Simulation summary

HSE06 run on SnCdPbTe3 (P3m1, trigonal) (remark: doubtful) finished: calculated electronic band gap = 0.3 eV
r²SCAN+D4 run on C10H24Cu2N4O8 (P-1, triclinic), pressurized to 1 GPa (remark: not the ground state; doubtful) finished: hole effective mass (harmonic mean over directions) = 3.054 m₀
r2SCAN run on Mg2SnO4 (I-42d) finished: calculated electronic band gap = 2.8 eV
PBEsol run on Hg2RaP2 (P-3m1, trigonal) finished: formation energy = -0.4 eV per atom
HSE06 run on Al3Cu8CoTi4 (P4/mmm, tetragonal), pressurized to 16 GPa (remark: doubtful: the cell isn't fully relaxed) finished: calculated electronic band gap = 0.0 eV
PBEsol run on face-centered cubic gold, (111) biaxial strain, ε = +1.5% finished: N(E) within ~0.2 eV of E_F = 0.287 states/eV per atom, average Fermi velocity = 13.36 10⁵ m/s, ⟨σ_∥⟩ (tension positive) = 2.147 GPa
LDA run on Li2SiWO6 (R3, rhombohedral) finished: volume = 9 Å³/atom
r2SCAN run on Cu2MgCl4 (Aem2), at 2 GPa (remark: doubtful: this method may have relaxed the cell to another structure than the given one) finished: hole effective mass (harmonic mean over directions) = 1.830 m₀
r2SCAN run on Sr2LaTaO6 (C2/m) finished: calculated smallest direct gap = 4.444 eV
r²SCAN-L run on LiO2 (Pa-3) finished: N(E) within ~0.4 eV of E_F = 1.246 states/eV per atom
MVS run on CuAl2-type iron distannide, under +3% shear between [100] and [001] finished: N(E) within ~0.2 eV of E_F = 0.518 states/eV per atom, spin polarization near E_F = -34.87 %, largest single-site spin moment (m_max) = 2.289 μ_B; vs expt.: unstrained FeSn2 (I4/mcm): ordered moment = 1.7 μB (for Fe, at 5 K)
r2SCAN run on SnCdNaKS4 (I-4, tetragonal) finished: formation energy = -1.0 eV per atom
r2SCAN run on TiZrBa2N4 (P4mm, tetragonal) finished: volume = 17 Å³/atom
r2SCAN run on HgLi2SiSe4 (Pmn21, orthorhombic) finished: electron effective mass m* = 0.22 m₀
PBEsol run on Y4N2STe2 (C2/m), +1.6% uniaxial strain along [001], other dimensions held finished: ΔE vs. the undeformed cell = 1.140 meV/atom, uniaxial stress (tension positive) = 1.120 GPa
PET-OMat-S (machine-learned potential) run on CuNi2Pd4Co (P4mm, tetragonal) finished: formation energy = 0.0 eV per atom
MACE-MPA-0 (machine-learned potential) run on Y8Pd (P-62m), -1.6% biaxial strain in the (0001) plane finished: volume = 30 Å³/atom
PBEsol run on Pb3Hg2S4Te (R3m), at 2 GPa finished: volume = 24 Å³/atom
HSE06 run on Fe2Sb3 (R-3c) finished: N(E) within ~0.2 eV of E_F = 0.296 states/eV per atom, spin polarization near E_F = 16.02 %, largest single-site spin moment (m_max) = 3.067 μ_B
HISS+SOC run on LaYSbBi (R3m, rhombohedral), +2% uniaxial strain parallel to [11-20] finished: N(E) within ~0.2 eV of E_F = 0.105 states/eV per atom
r²SCAN+D4 run on CB4Cl6O (R3m, rhombohedral) (remark: doubtful) finished: hole effective mass (harmonic mean over directions) = 6.217 m₀
r2SCAN run on MgZn2InGaO6 (Pm), +0.5% biaxial strain in the (001) plane finished: maximum distance from In to its first-shell neighbors = 2.246 Å, strain perpendicular to the (001) plane = -0.424 %
TM run on AuNiZrSi2 (I-4m2, tetragonal) finished: formation energy = -0.6 eV per atom
HSE06 run on CsTaAs2O8 (C2/m), -0.5% biaxial strain in the (010) plane finished: calculated smallest direct gap = 5.037 eV, ΔE vs. the undeformed cell = 0.265 meV/atom, ⟨σ_∥⟩ (tension positive) = -0.194 GPa